cubic Rb2KIrO6 (space group #225) by GW (G₀W₀@r2SCAN) → onset of strong absorption (10 per μm) 2.861 eV, reflectance at 589 nm 21.50 %, refractive index at 589 nm 2.729, extinction coefficient at 589 nm 0.010, refractive index at 193 nm 1.434, extinction coefficient at 193 nm 0.000
SrHfO3 (space group Cmcm) by HSE06 → computed smallest direct gap 4.815 eV [experiment: SrHfO3 (Pnma): band gap 6.1 eV (film, spectroscopic ellipsometry)]